We ran DFT-LDA on Na2TlInBr4 in P2/m and found that its volume is 29.0 Å³/atom.
We ran r²SCAN on BiLaO2S in P21/m, monoclinic and found that its volume is 20.3 Å³/atom.
When LiKSe in P4/nmm, tetragonal is calculated with vdW-DF-cx, the volume is 24.4 Å³/atom. Experimentally, it has a volume of 24.62 Å³/atom (diffraction).
We ran HSE on MoTiSiGe3 in C2 (-0.75% biaxial strain in the (010) plane) and found that its volume is 14.8 Å³/atom.
When ZrTi2S4Se2 in P3m1, trigonal is calculated with r2SCAN+D3(BJ), the volume is 21.2 Å³/atom.
We ran PET-OMat-S+D3(BJ) (machine-learned potential) on chalcopyrite-type ZnGeP2 (-0.5% equibiaxial strain in (001)) and found that its volume is 19.6 Å³/atom. In the lab, unstrained ZnGeP2 (I-42d) shows a volume of 20.05 Å³/atom (diffraction).
When AgScSSe in R3m, rhombohedral is calculated with r2SCAN-L, the volume is 22.4 Å³/atom.
When PbS2 in Pbcn is calculated with DFT-LDA, the volume is 25.4 Å³/atom.
We ran PBEsol+D3 on In2PAs in R3m, rhombohedral (+2% equibiaxial strain in (0001)) and found that its volume is 27.5 Å³/atom.
When Hg2Be2Se3Te in R3m, rhombohedral is calculated with rSCAN, the volume is 24.4 Å³/atom.
We ran CHGNet 0.3.0 (machine-learned potential) on SnPbTe2 in R3m, rhombohedral (+2.4% axial strain in the [1-100] direction) and found that its volume is 34.7 Å³/atom.
When TiZrPb2O6 in Cm, monoclinic is calculated with HSE, the volume is 13.8 Å³/atom.
We ran DFT-LDA on IrCrTa2 in P4/mmm, tetragonal (-1.2% equibiaxial strain in (001)) and found that its volume is 14.6 Å³/atom.
When In3Cu2 in P-3m1, trigonal is calculated with r2SCAN+SOC, the volume is 19.2 Å³/atom.
We ran r2SCAN-L on Au3Zr2Ag in P4/mmm, tetragonal and found that its volume is 19.4 Å³/atom.
We ran HSE on Sn4CdZn3Sc4 in Imm2, orthorhombic and found that its volume is 20.7 Å³/atom.